Computed values

When ZrPb2GeO6 in Amm2 is calculated with PBEsol, the orientationally averaged effective hole mass (harmonic average) is 0.524 m_e. When GaInS2 in R3m (+2% biaxial strain in the (0001) plane) is calculated with GW (G₀W₀@PBE), the theoretical bandgap is 1.38 eV. We ran PBE+D3(BJ) on AlB5N4P2 in P3m1 and found that its formation energy from the elements is -0.25 eV atom⁻¹. When wurtzite MgS in P63mc is calculated with PBE, the softest optical mode frequency at q = 0 (negative if unstable) is 89.11 cm^-1, the direction-averaged optical dielectric constant is 4.015, the zero-frequency electronic refractive index (directional average) is 2.004 and the Δn (n_e − n_o) is 0.025. Experiment gives MgS (Fm-3m) a refractive index of 2.271 (at 589 nm, 298 K). Experiment gives MgS (rock-salt, Fm-3m) an electronic permittivity of 5.11. We ran PBEsol on Ge2Si5 in R3m and found that its theoretical bandgap is 0.33 eV. We ran SevenNet-l3i5 (machine-learned potential) on MnTiBa2O6 in P4/mmm (remark: not the ground state) and found that its G_H is 93.32 GPa, its VRH Young's modulus is 231.0 GPa, its second-order elastic constant C11 is 303.8 GPa, its second-order elastic constant C12 is 91.63 GPa, its second-order elastic constant C13 is 83.23 GPa and its second-order elastic constant C33 is 215.2 GPa. We ran rev-vdW-DF2 on Si3Ge7 in R3m and found that its volume per atom is 22.9 Å³/atom. We ran PBEsol0 on baddeleyite titania and found that its theoretical minimum direct band gap is 4.584 eV. As measured, TiO2 (anatase, I41/amd) has a smallest direct gap of 3.5 eV. When wurtzite cadmium(II) sulfide is calculated with LDA, the theoretical minimum direct band gap is 0.927 eV. In the lab, it shows a band gap of 2.4 eV (greenockite). We ran r²SCAN on HfAl4GeSi2O14 in Cm and found that its theoretical bandgap is 4.67 eV. We ran revPBE on Sc2YN3 in P-3m1 and found that its formation energy from the elements is -1.88 eV atom⁻¹. When NbZrSrKO6 in P4/nmm (+2.25% biaxial strain in the (001) plane, other dimensions held) is calculated with PET-MAD-S 1.6 (machine-learned potential), the strain energy E_s is 16.82 meV per atom and the average in-plane normal stress (+ tensile, − compressive) is 8.372 GPa. We ran LDA on VB (vanadium monoboride) in Fm-3m (-2.25% uniaxial strain along [110], other dimensions held) and found that its theoretical bandgap is 0.00 eV. Experiment gives unstrained VB (Cmcm) a band gap of 0 eV (metallic, no gap). When Cd2AsI in P-6m2 is calculated with PBEsol, the average DOS within approximately ±0.2 eV of the Fermi level is 0.248 states/eV per atom and the Fermi-surface average of v_F is 5.181 10⁵ m/s. When Co2RuSi in Fm-3m (on the lattice of Co2FeSi) is calculated with TPSS, the total magnetic moment per atom is 0.98 μB/atom. We ran r2SCANh on CuScO2 in P63/mmc (on the lattice of CuGaO2) and found that its theoretical minimum direct band gap is 3.163 eV. Experiment gives unstrained CuScO2 (3-layer polytype, R-3m) an optical gap of 3.88 eV (powder, UV-vis absorption spectra).